Computed values

compound & symmetry & system & method & remark & result & measured \\
\hline
O3 Sn1 Ti1 & R-3m & lattice parameters set to ZnTiO3 values & DFT-LDA & doubtful: a control may not isolate what it is meant to, or may not be quite as described & calculated E_gap 0.4 eV & unstrained O3 Sn1 Ti1 (R-3): band gap = 1.82 eV (powder, diffuse reflectance) \\
PdMnO2 & R-3m & on the lattice of PdCoO2 & r²SCAN & - & DOS within ~0.2 eV of EF 0.504 states/eV per atom; ⟨vF⟩ 2.703 10⁵ m/s; spin polarisation in the vicinity of the Fermi level 20.34 %; largest local magnetic moment (spin contribution) 2.870 Bohr magnetons & - \\
NaInTe2 & P-4m2 & - & r²SCAN & - & ΔEf -0.7 eV/atom & - \\
C1 Ti2 V1 & P63/mmc & - & r²SCAN & - & calculated E_gap 0.0 eV & - \\
RaSrO2 & R-3m & - & HSE & - & calculated E_gap 3.9 eV & - \\
Sc6SiGeC2 & Fm-3m & +1.6% biaxial strain in the (001) plane & SevenNet-0 (machine-learned potential) & - & frequency of the lowest Γ-point optical mode (negative values denote imaginary frequencies) -108.9 cm⁻¹ & - \\
Y3Fe2Mg & P4/mmm & - & r²SCAN & doubtful: it relaxed to a cell whose proportions differ from the given one's by over 8% & cell volume per atom 24 Å^3/atom & - \\
Al1 As2 Ga1 In2 Sb2 & Pm & (001) biaxial strain, ε = -3% & r²SCAN & - & cell volume per atom 28 Å^3/atom & - \\
Ga1 In3 N3 Sb1 & R3m & - & GGA-PBEsol & - & ΔEf 0.1 eV/atom & - \\
L11-ordered AuCu & - & - & GGA-PBEsol & - & DOS within ~0.2 eV of EF 0.308 states/eV per atom; ⟨vF⟩ 11.09 10⁵ m/s; ΔE (vs. I41/amd phase) 57.97 meV per atom & - \\
thortveitite (Sc2Si2O7) & C2/m & +1.5% biaxial strain in the (100) plane & PET-OMat-S (machine-learned potential) & - & cell volume per atom 12 Å^3/atom & unstrained Sc2Si2O7 (C2/m): volume = 11.47 Å³/atom (diffraction) \\
Hg3SSeTe & Imm2 & - & PET-OMat-S (machine-learned potential) & - & frequency of the lowest Γ-point optical mode (negative values denote imaginary frequencies) 17.83 cm⁻¹ & - \\
Pb3 S1 Se2 & C2/c & - & PET-OMat-S (machine-learned potential) & - & cell volume per atom 29 Å^3/atom & - \\
C2 Hf2 N1 Ta1 & I4mm & - & GGA-PBEsol & - & c33 609.0 GPa; c44 169.5 GPa; direction-averaged Drude plasma frequency 6.264 eV; basal-plane Drude plasma energy ħω_p 6.940 eV; intraband plasma frequency ωp (E ∥ c) 4.627 eV; directionally averaged resistivity–mean free path product 10.46 10⁻¹⁶ Ω m² & - \\
Ru3 Sc2 Si3 Zr1 & Amm2 & - & r²SCAN & - & DOS within ~0.2 eV of EF 0.339 states/eV per atom & - \\
Ba2 O1 Te1 & P4/nmm & lattice parameters set to Sr2OTe values & HSE & - & calculated E_gap 2.3 eV & Ba2 O1 Te1 (P4/nmm): optical gap = 2.93 eV (for light polarised perpendicular to c, at an unstated temperature, by optical absorption, on a thin flake of a single crystal) \\
V3B4 & Immm & +2% uniaxial strain along [100] & SOGGA11 & - & cell volume per atom 9 Å^3/atom & unstrained V3B4 (Immm): volume = 8.52 Å³/atom (diffraction) \\
TiBr2Cl & P1 & - & r²SCAN & - & largest local magnetic moment (spin contribution) 0.860 Bohr magnetons & - \\
ZrNbRu2 & P4/mmm & - & optB86b-vdW & - & DOS within ~0.2 eV of EF 0.927 states/eV per atom; ⟨vF⟩ 3.233 10⁵ m/s & - \\
SnSi3 & C2/m & - & DFT-LDA & - & cell volume per atom 23 Å^3/atom & - \\
BaPb3Sb2O & I4mm & - & r²SCAN & - & cell volume per atom 30 Å^3/atom & - \\
Br2 Cl1 H1 K4 & P2/m & +2.25% biaxial strain in (001), no Poisson relaxation & GGA-PBEsol & without LO-TO splitting & highest optical phonon frequency at Γ 441 cm⁻¹ & - \\
S2 V1 & R3m & -2.4% uniaxial strain parallel to [1-100] & DFT-LDA & - & net magnetization 0.0 μ_B/atom & - \\
Ba2 In3 Mg1 & Cm & at a pressure of 1.5 GPa & MACE-MPA-0 (machine-learned potential) & without LO-TO splitting & highest optical phonon frequency at Γ 210 cm⁻¹ & - \\